Simulation summary

[MACE-MPA-0 (machine-learned potential)] YInOSe (space group R3m): lowest optical phonon at the zone centre (negative if imaginary) = 73.43 cm⁻¹
[GGA-PBE] CoNbS4, freestanding sheet, +1% uniaxial strain along a shortest lattice vector: lattice constant a = 3.399 Å, lattice constant b = 5.371 Å, mean distance to the nearest neighbour = 2.332 Å, height between the outermost atoms = 3.053 Å, shortest distance from S to its first shell of neighbours = 2.310 Å, longest distance from S to its first shell of neighbours = 2.467 Å
[GGA-PBEsol] Co2PdSi6 (space group P-3m1), on the lattice of Co2NiSi6: density of states within about 0.2 eV of the Fermi level = 0.218 states/eV per atom
[HSEsol] ordered Cd0.5Hg0.5Se (space group R3m), -3% biaxial strain in the (0001) plane, other dimensions held: computed band gap = 0.50 eV
[PBE0@PBE] WSTe, freestanding sheet, -1% biaxial strain in its plane: computed band gap = 2.50 eV
[r²SCAN] La3Si2 (space group P4/mbm): energy of formation = -0.71 eV per atom
[GGA-PBE] Hf3NbTi2C6 (space group C2/m), +0.5% biaxial strain in the (001) plane: volume = 11.6 Å³ per atom
[AM05] NaPb3 (space group Pm-3m): density of states within about 0.2 eV of the Fermi level = 0.511 states/eV per atom, shear modulus (Hill average) = 11.26 GPa, Young's modulus (Hill average) = 30.28 GPa, elastic constant C11 = 42.34 GPa, elastic constant C12 = 27.69 GPa, elastic constant C44 = 15.01 GPa
[vdW-DF-C09] TiSiN2O (space group Cc), at 4 GPa: computed smallest direct gap = 2.857 eV
[GGA-PBEsol] KInH2S2 (space group Pm): density = 3.024 g/cm³, mean distance to the nearest neighbour = 1.882 Å, lattice constant a = 3.744 Å, lattice constant b = 5.315 Å, lattice constant c = 6.351 Å, β of the conventional cell = 107.1 °
[optB88-vdW] Hf2TaC3 (space group C2/m), C2/m order with 50% unlike pairs (remark: doubtful: it includes the strain energy of another functional's geometry): energy of formation = -1.00 eV per atom
[GGA-PBE] TiO2 (space group P3_121): volume = 20.2 Å³ per atom [experimental value: TiO2 (P42/mnm): volume 10.39 Å³/atom (diffraction)]
[MACE-MPA-0 (machine-learned potential)] MnFe2Co (space group P3m1): volume = 10.7 Å³ per atom
[GGA-PBEsol] cubic CaTiO3 (space group Pm-3m), at 6 GPa (remark: without LO-TO splitting): top optical phonon = 631 cm⁻¹
[WC] ordered FeS0.5Te0.5, freestanding sheet: density of states within about 0.2 eV of the Fermi level = 0.727 states/eV per atom
[PET-OMat-S (machine-learned potential)] TiNbO4 (space group Pmn2_1): shear modulus (Hill average) = 94.74 GPa, Young's modulus (Hill average) = 246.5 GPa, Poisson's ratio (Hill average) = 0.301, longitudinal speed of sound in a polycrystal = 8.213 km/s, transverse speed of sound in a polycrystal = 4.385 km/s, elastic Debye temperature = 646.0 K